Simulation summary

molybdenum(III) bromide (P6₃/mcm), (10-10) plane strained biaxially by +0.8%; PBE+D3(BJ); near-Fermi-level density of states (DOS, window half-width ≈ 0.2 eV): 0.139 states/eV per atom; spin polarization near EF: 27.79 %; largest single-site spin moment (m_max): 1.765 Bohr magnetons; strain-induced change in total energy: 0.518 meV/atom; mean in-plane stress σ∥ (positive = tensile): 0.464 GPa
CuZn₂O₃ (P6₃mc); MACE-MPA-0 (machine-learned potential); bulk modulus: 127 GPa
Li₂GaAlO₄ (C2/m), (010)-plane biaxial strain: +3%, cell clamped out of plane; HSE06@PBE; theoretical direct band gap: 6.265 eV
GeSi₅ (C2/m), +2% axial strain in the [010] direction; HSE06; theoretical direct band gap: 1.230 eV
FeCo3Cr2O8 (Cm); PBE+U; largest single-site spin moment (m_max): 4.230 Bohr magnetons
ScHf₂TaO₈ (I-4); SCAN; harmonic mean of the directional hole effective masses: 1.735 m_e
SiGe (P63mc), started as P63mc; PBE; E_f: 0.04 eV/atom
Ba₃CdP₂O (P4/mmm); SevenNet-l3i5 (machine-learned potential); E_f: -1.24 eV/atom
GeSi₇ (P-4m2); r²SCAN; volume: 20.4 Å³/atom
TaNbC₂ (Imma); PBE; energy difference ΔE with respect to the R-3m ordered configuration: 1.038 meV/atom
MnFe2Co (P2/m), -2% biaxial strain in the (001) plane; LDA; net spin moment: 1.73 μ_B/atom
InGaS₃ (R3c), (0001)-plane biaxial strain: +3%, cell clamped out of plane; r²SCAN; theoretical band gap Eg: 0.47 eV [experiment: unstrained InGaS3 (P61): band gap = 2.73 eV (imaging spectroscopic ellipsometry)]
TiNbC (P3m1), (0001) plane strained biaxially by -0.5%; PET-OMAD-S (machine-learned potential); volume: 13.2 Å³/atom
Zr₅HfCN₅ (P3m1); AM05; near-Fermi-level density of states (DOS, window half-width ≈ 0.4 eV): 0.292 states/eV per atom
WMoO₆ (P4mm), (001) plane strained biaxially by -1%; PET-MAD-S 1.6 (machine-learned potential) (remark: without LO-TO splitting); maximum zone-center phonon frequency (no LO-TO splitting): 1023 1/cm
HgZnS₂ (P3m1), at 3 GPa; PBE; minimum optical phonon frequency ω_min at the Γ point (imaginary modes negative): 67.70 1/cm